According to vdW-DF, NbMo in Cmme has a DOS within ~0.2 eV of EF of 0.692 states/eV per atom, an average band velocity magnitude at EF of 6.124 10⁵ m/s, an arithmetic mean of the Voigt and Reuss shear moduli of 73.37 GPa, a Hill Young's modulus EH of 196.3 GPa, a Voigt-Reuss-Hill Poisson ratio ν_VRH of 0.338 and a speed of sound (longitudinal, polycrystalline) of 5.763 km/s.

According to PW91, niobium monoboride (NbB) in Cmcm (lattice parameters set to WB values) has a DOS within ~0.2 eV of EF of 0.214 states/eV per atom and an average band velocity magnitude at EF of 6.537 10⁵ m/s.

At the PBE level, YPt5 in P6/mmm shows a DOS within ~0.2 eV of EF of 0.681 states/eV per atom.

According to r²SCAN, L12 TaCo3 in Pm-3m (ε_[001] = +1%, uniaxial) has a DOS within ~0.2 eV of EF of 0.691 states/eV per atom, an average band velocity magnitude at EF of 3.003 10⁵ m/s, an orientationally averaged unscreened plasma frequency of 4.416 eV, an in-plane Drude plasma frequency of 4.391 eV, a Drude plasma frequency for light polarized along c of 4.466 eV and a (ρλ)_avg over directions of 10.84 10⁻¹⁶ Ω m².

According to PBEsol, Ti in Fm-3m has a DOS within ~0.2 eV of EF of 1.654 states/eV per atom, an average band velocity magnitude at EF of 3.551 10⁵ m/s, an orientationally averaged unscreened plasma frequency of 6.016 eV and a (ρλ)_avg over directions of 5.269 10⁻¹⁶ Ω m². When Ti (P63/mmc) is measured, the plasma energy is 2.52 eV (Drude fit by eye to infrared optical constants).

According to LDA, Ti2VCN2 in P3m1 has a DOS within ~0.2 eV of EF of 0.444 states/eV per atom.

At the vdW-DF-C09 level, AgCuAl2 in P-6m2 shows a DOS within ~0.2 eV of EF of 0.256 states/eV per atom and an average band velocity magnitude at EF of 8.590 10⁵ m/s.

At the PBEsol level, body-centered cubic zirconium shows a DOS within ~0.2 eV of EF of 1.650 states/eV per atom, an average band velocity magnitude at EF of 4.222 10⁵ m/s, an orientationally averaged unscreened plasma frequency of 6.647 eV, a (ρλ)_avg over directions of 5.569 10⁻¹⁶ Ω m² and an energy relative to hcp of 63.55 meV atom⁻¹.

According to LDA, C15 TaV2 in Fd-3m (+3% biaxial strain in the (001) plane, other dimensions held) has a DOS within ~0.2 eV of EF of 1.307 states/eV per atom, an E_strain of 34.93 meV atom⁻¹ and a mean biaxial stress (tension positive) of 12.50 GPa.

At the LDA level, CuCd in P4/mmm (lattice parameters set to PdCd values) shows a DOS within ~0.2 eV of EF of 0.260 states/eV per atom.

At the revPBE level, Hf2Pd in I4/mmm shows a DOS within ~0.2 eV of EF of 0.681 states/eV per atom and an average band velocity magnitude at EF of 4.320 10⁵ m/s.

At the r²SCAN level, hcp Mg in P63/mmc shows a DOS within ~0.2 eV of EF of 0.386 states/eV per atom.